Q: What does HSE06+D3(BJ) give for 3R-molybdenum diselenide?
A: The calculated smallest direct gap is 1.910 eV.
As measured, MoSe2 (P63/mmc) has a smallest direct gap of 1.47 eV (single crystal, optical absorption).

Task: estimate the hybrid DFT (HSE06) result for rubidium tribromide (RbBr₃) [P-1, triclinic].
Answer: calculated smallest direct gap 2.728 eV

Task: estimate the optB86b-vdW result for AsCd₂Ge₂P₃ [C2, monoclinic] (uniaxially strained by +1% along [100]).
Answer: calculated smallest direct gap 0.468 eV

Task: estimate the DFT-PBEsol result for BeZn4SeTe4 [Imm2] (+1.5% biaxial strain in the (001) plane, other dimensions held).
Answer: calculated smallest direct gap 1.303 eV

Q: What does r2SCANh give for AsCa₂ClMg₂S₂ [Imm2, orthorhombic]?
A: The calculated smallest direct gap is 2.882 eV.

Task: estimate the r2SCAN+D3(BJ) result for gamma-GaSe [R3m] (+2.4% uniaxial strain along [1-100]).
Answer: calculated smallest direct gap 1.178 eV
When unstrained GaSe (R3m) is measured, the band gap is 2.1 eV (Photoluminescence).

Task: estimate the DD-RSH-CAM result for tin(IV) selenide (SnSe₂) [I-42d, tetragonal] (uniaxially strained by -1.5% along [110]).
Answer: calculated smallest direct gap 2.694 eV
As measured, unstrained SnSe2 (CdI2 type, P-3m1) has a smallest direct gap of 1.62 eV (single crystal, 300 K, forbidden direct transitions, optical absorption edge).

Q: What does hybrid DFT (HSE06) give for InLuS₂ [P6₃/mmc, hexagonal]?
A: The calculated smallest direct gap is 2.343 eV and the harmonic average of the effective mass of holes over crystal directions is 0.294 m_0.

Task: estimate the WC result for AuBr₆Cs₂Cu [I4/mmm, tetragonal].
Answer: calculated smallest direct gap 0.893 eV

Task: estimate the GW (G0W0 from r2SCAN) result for chalcostibite CuSbS2 [Pnma] (-0.5% uniaxial strain along [001]).
Answer: calculated smallest direct gap 1.145 eV
As measured, unstrained CuSbS2 (Pnma) has a smallest direct gap of 1.6 eV (300 K, optical absorption).

Task: estimate the HSE06+D3(BJ) result for PtSSe [C2/m] (-1.2% biaxial strain in the (100) plane).
Answer: calculated smallest direct gap 1.579 eV, E_strain 3.944 meV per atom and ⟨σ_∥⟩ (tension positive) -2.654 GPa

Q: What does v2-sregTM give for Al₃In₂N₅ [R3m, rhombohedral] ((0001) in-plane biaxial strain of -1%)?
A: The calculated smallest direct gap is 1.030 eV.